Computed values

## Ga2GeSe in I-42d
the study of doping limits (r2SCAN, against HSE06's band edges) results
n-type doping limit below the conduction-band bottom: 0.14 eV
p-type doping limit above the valence-band top: 0.14 eV
lower doping limit: 0.14 eV

## PrYO$_{3}$ in #62
DFT (r2SCAN) results
remark: 4f moments left out
net magnetic moment: 0.00 μB/atom

## β-Ga2Se3 in Cc
r2SCANh results
calculated band gap: 2.21 eV
experiment: band gap = 2.04 eV (β, 77 K, indirect, electroabsorption)

## Al$_{2}$SbP in #160
r2SCAN+rVV10 results
density: 3.49 g/cm³
energy above competing phases: 90 meV/atom
cohesive energy: 3.85 eV/atom

## Ca$_{5}$Sn$_{2}$As$_{6}$ in #55
DFT (r2SCAN) results
energy of the cheapest swap of two unlike atoms: 2.02 eV

## Sc5HfN5 in C2/m, (101) surface
DFT (r2SCAN) results
work function: 2.33 eV

## CsLaZnS$_{3}$ in #63
hybrid DFT (HSE06) results
calculated band gap: 3.68 eV

## BaSi$_{2}$O$_{2}$N$_{2}$ in #60
r2SCAN+rVV10 results
volume: 13.1 Å³/atom
experiment: volume = 13.27 Å³/atom (diffraction)

## Hg$_{8}$Cd$_{7}$NbTe$_{8}$S$_{8}$ in #1
r2SCAN+rVV10 results
volume: 29.8 Å³/atom

## Pd$_{5}$Se$_{2}$ in #15
DFT (r2SCAN) results
remark: +3.75 eV on another face
adsorption energy of OOH by r2SCAN: 4.243 eV

## Ag2CuTaTe4 in No. 111
DFT (r2SCAN) results
density: 6.52 g/cm³
energy above competing phases: -6 meV/atom
cohesive energy: 3.62 eV/atom

## Sr$_{3}$GaO in #221, (100) slab, sites: 1
RPA, on RPBE's structures results
adsorption energy of N in the RPA: -1.13 eV